Simulation summary

We ran PBE+D4 on HAsTe₃ in R3̄, rhombohedral (0.5 GPa) and found that its calculated VBM–CBM gap is 0.00 eV.

When ordered Ta₀.₅Nb₀.₅P in Imm2, orthorhombic is calculated with BLYP, the calculated VBM–CBM gap is 0.00 eV.

We ran GW (G0W0 from PBE) on tetragonal lead titanate (biaxial ε∥ = +1.5%, (001) plane) and found that its calculated VBM–CBM gap is 3.32 eV.

When TiWO₅ in Pm, monoclinic (using the SnWO₅ cell parameters) is calculated with DFT-PBE, the calculated VBM–CBM gap is 0.63 eV.

In the lab, unstrained ZnGeAs2 (chalcopyrite, I-42d) shows a band gap of 1.15 eV (at Γ). When chalcopyrite zinc germanium arsenide (biaxial ε∥ = +3%, (001) plane) is calculated with HSE03, the calculated VBM–CBM gap is 0.52 eV.

When CoNi4Si10 in R-3m is calculated with DFT-PBEsol, the calculated VBM–CBM gap is 0.00 eV.

When HfSnGe₂O₈ in I4̄, tetragonal ([001] axis strained by +1.6%, remaining dimensions unchanged) is calculated with HSE06@PBE, the calculated VBM–CBM gap is 4.05 eV.

When L10 NiFe in P4/mmm (-0.5% biaxial strain in the (001) plane) is calculated with PW91, the calculated VBM–CBM gap is 0.00 eV.

When W₃MoSe₆Te₂ in Pmm2, orthorhombic ([010]–[001] shear strain: +3.6%) is calculated with GW (G0W0 from PBE), the calculated VBM–CBM gap is 1.07 eV.

We ran GW (G0W0 from PBE) on HfZr₂S₃Se₃ in P3m1, trigonal (uniaxially strained by -3% along [112̄0]) and found that its calculated VBM–CBM gap is 0.94 eV.

In experiments on unstrained HfO2 (P21/c), the band gap is 5.9 eV. We ran HSE06@PBE on monoclinic hafnium oxide (biaxial ε∥ = -1.2%, (001) plane) and found that its calculated VBM–CBM gap is 5.97 eV.

When Ta2NbN3 in R32 (-0.8% biaxial strain in the (10-10) plane) is calculated with DFT (LDA), the calculated VBM–CBM gap is 0.00 eV.

When smithsonite (ZnCO3) in R-3c (+3% biaxial strain in the (10-10) plane) is calculated with GW (G0W0 from PBE), the calculated VBM–CBM gap is 5.61 eV.

We ran DFT-PBEsol on La2FeAlO6 in R-3 (-1.5% biaxial strain in the (0001) plane) and found that its calculated VBM–CBM gap is 0.00 eV.

When Al₃B₅N₈ in Pmm2, orthorhombic is calculated with r²SCAN+rVV10, the calculated VBM–CBM gap is 3.25 eV.

We ran HSE06@PBE on CaCdF₄ in P4/mmm, tetragonal (using the CaMgF₄ cell parameters) and found that its calculated VBM–CBM gap is 6.63 eV.

When Mg0.25Zn0.75O (alloy, wurtzite, P63mc) is measured, the band gap is 3.8 eV (film, 300 K, optical absorption). We ran PBE0@PBE on MgZn3O4 in Cm (+4.5% biaxial strain in the (001) plane, other dimensions held) and found that its calculated VBM–CBM gap is 3.35 eV.

We ran DFT-PBEsol on SnHfSi₂O₈ in Imm2, orthorhombic (5 GPa) and found that its calculated VBM–CBM gap is 3.04 eV.

We ran DFT-PBE on TlGaTi2S6 in Pmm2 (-1.5% uniaxial strain along [100]) and found that its calculated VBM–CBM gap is 0.34 eV.

In experiments on unstrained LaCoO3 (rhombohedral distorted perovskite, R-3c), the band gap is 0.6 eV. When LaCoO₃ (lanthanum cobaltite) in Imma, orthorhombic (-4.5% equibiaxial strain in (010), other strain components zero) is calculated with DFT (LDA), the calculated VBM–CBM gap is 0.00 eV.

Measurements on YNbO4 (monoclinic fergusonite, C2/c) find a band gap of 4.55 eV (powder, UV-vis diffuse reflectance). We ran HSE06@PBE on YNbO4 in P21 and found that its calculated VBM–CBM gap is 4.59 eV.

We ran DFT-PBE on ordered Si₀.₂₅Ge₀.₇₅O₂ in C2/m, monoclinic and found that its calculated VBM–CBM gap is 1.81 eV.

We ran HSE06@PBE on PbCaHfZrO6 in F-43m and found that its calculated VBM–CBM gap is 4.60 eV.

We ran r²SCAN0 on Y₂ScInN₄ in P2/m, monoclinic and found that its calculated VBM–CBM gap is 2.86 eV.

We ran DFT (LDA) on Cs₂NaYCl₆ (cesium sodium yttrium chloride) in P4/mmm, tetragonal (P4/mmm-ordered, unlike-pair fraction 33%) and found that its calculated VBM–CBM gap is 2.11 eV.

We ran DFT-PBE on Zn2As2O7 in C2/m (+2.4% biaxial strain in the (010) plane) and found that its calculated VBM–CBM gap is 1.61 eV.

When VSbO₅ in Amm2, orthorhombic ([001]–[010] shear strain: +6.75%) is calculated with HSEsol, the calculated VBM–CBM gap is 1.86 eV.

We ran MS2 on a two-dimensional (2D) nanosheet of Sb₂Se₂Te and found that its calculated VBM–CBM gap is 0.83 eV.

We ran hybrid DFT (HSE06) on MgC₂ (magnesium acetylide) in C2/c, monoclinic and found that its calculated VBM–CBM gap is 4.01 eV.

Experiment gives PtO2 (P-3m1) a band gap of 1.8 eV (nanostructure, quoted from Jin et al.). We ran GW (G0W0 from PBEsol) on CaCl2-type platinum dioxide and found that its calculated VBM–CBM gap is 1.06 eV.

When Ti₃TaO₈ in P2/m, monoclinic is calculated with hybrid DFT (HSE06), the calculated VBM–CBM gap is 0.00 eV.

When SnSeS (alloy, P-3m1) is measured, the band gap is 1.59 eV (nanostructure, diffuse reflectance). We ran SCAN on SnSeS in Imma, orthorhombic and found that its calculated VBM–CBM gap is 0.66 eV.